Calculated properties

HSE06 run on Pb3ZrTi2O9 (space group Pmm2) finished: calculated least direct gap = 3.63 eV
HSE06 run on aluminum telluride (Al2Te3) (space group R-3c, #167) finished: calculated least direct gap = 0.89 eV [experiment: Al2Te3 (wurtzite, P63mc): optical gap 2.2 eV (300 K)]
HSE06 run on As1 N3 Zn2 (space group Cmc21, #36) finished: calculated least direct gap = 3.15 eV, calculated band gap with spin-orbit coupling = 3.03 eV
HSE06 run on copper molybdenum oxide Cu2MoO4 (space group P-1, #2) finished: calculated least direct gap = 1.83 eV, calculated band gap with spin-orbit coupling = 1.77 eV
HSE06+D3 run on Bi2CdS4 (space group R-3m) finished: calculated least direct gap = 1.39 eV, calculated band gap with spin-orbit coupling = 0.84 eV, density = 6.75 g/cm³, energy above competing phases = 39 meV/atom
r²SCAN run on BaInAlTe4 (space group P4/nbm) finished: calculated least direct gap = 1.47 eV
HSE06 run on AgCuS (space group Cmcm) finished: calculated least direct gap = 1.02 eV, calculated band gap with spin-orbit coupling = 1.03 eV [experiment: AgCuS (room-temperature orthorhombic (beta), Cmc21): band gap 1.25 eV (powder, 300 K, diffuse reflectance), band gap 0.9 eV (optical diffuse reflectance)]
r²SCAN run on copper tungsten oxide Cu3WO6 (space group Pa-3, #205) finished: calculated least direct gap = 1.18 eV
HSE06 run on silver indium tin selenide AgInSnSe4 (space group I-4, #82) finished: calculated least direct gap = 1.62 eV
HSE06 run on Ge1 Mg6 O8 (space group Fm-3m, #225) finished: calculated least direct gap = 6.18 eV
HSE06 run on calcium gallium oxide Ca3Ga2O6 (space group Pmc21, #26) finished: calculated least direct gap = 4.58 eV
r²SCAN run on Ba2TiO4 (space group I4/mmm) finished: calculated least direct gap = 2.39 eV